Computed values

Task: estimate the PBE+SOC result for Ta [Im-3m].
Answer: density of states within about 0.2 eV of the Fermi energy 1.407 states/eV per atom and mean magnitude of the group velocity on the Fermi surface 5.716 10⁵ m/s

Task: estimate the PET-MAD-S 1.6 (machine-learned potential) result for SnPbPF [Amm2] (at 4 GPa).
Answer: cell volume per atom 21 Å^3/atom

Task: estimate the r2SCAN result for HfZrN2 [Amm2].
Answer: density of states within about 0.4 eV of the Fermi energy 0.235 states/eV per atom

Q: What does PBE give for CdSr$_{2}$P$_{2}$ [Ibam]?
A: The density ρ is 4.208 g/cm3, the mean NN distance is 2.842 Å, the lattice parameter a is 7.120 Å, the b lattice parameter is 12.33 Å, the c is 6.284 Å and the average Cd-site bond length (4 nearest neighbors) is 2.693 Å.

Q: What does PET-MAD-S 1.6 (machine-learned potential) give for B1 niobium carbide?
A: The cell volume per atom is 11 Å^3/atom.
Measurements on NbC (Fm-3m) find a volume of 11.16 Å³/atom (diffraction).

Q: What does revPBE give for CdNiY$_{2}$Mg [Cmmm] (on the lattice of MgY2NiCu)?
A: The density of states within about 0.2 eV of the Fermi energy is 0.936 states/eV per atom.

Q: What does rev-vdW-DF2 give for MoTiTe$_{4}$ [C2/m] (-2% uniaxial strain along [010])?
A: The d$_{max}$ from Ti to its first coordination shell is 2.784 Å and the mean transverse strain ε$_{trans}$ is 0.531 %.

Q: What does EAM (force field) give for antifluorite magnesium plumbide (-0.75% biaxial strain in the (001) plane) (remark: without LO-TO splitting)?
A: The highest optical phonon frequency at Γ is 160 cm⁻¹.

Q: What does PET-OMat-S (machine-learned potential) give for Zn$_{2}$NiPd [P4/mmm] (-1.6% uniaxial strain along [110])?
A: The cell volume per atom is 13 Å^3/atom.

Task: estimate the LDA result for molybdenum mononitride [P6$_{3}$/mmc] (remark: without LO-TO splitting).
Answer: highest optical phonon frequency at Γ 628 cm⁻¹

Q: What does r2SCAN give for a 2D form of platinum ditelluride (+2.25% uniaxial strain along a shortest lattice vector)?
A: The calculated lowest direct band-gap energy E$_{dir}$ is 1.155 eV.

Task: estimate the PBE+D3(BJ) result for Zn2SeTe [P3m1].
Answer: Voigt–Reuss–Hill shear modulus 11.64 GPa, Hill-averaged Young's modulus 32.39 GPa, elastic constant C$_{11}$ 71.77 GPa, elastic constant C$_{12}$ 50.70 GPa and elastic constant C$_{13}$ 28.88 GPa

Q: What does PBEsol give for Pd$_{2}$SrAsP [I4mm]?
A: The density of states within about 0.2 eV of the Fermi energy is 0.377 states/eV per atom.

Q: What does LDA give for BST50 [P4mm]?
A: The formation enthalpy is -3.6 eV per atom.

Task: estimate the vdW-DF-cx result for GeBi$_{4}$Te$_{7}$ [P$\bar{3}$m1].
Answer: hole effective mass (harmonic mean over directions) 0.072 m₀

Task: estimate the rigid-ion Morse (force field) result for ZrTiSr$_{2}$O$_{6}$ [P4/mmm] (at 3 GPa).
Answer: cell volume per atom 13 Å^3/atom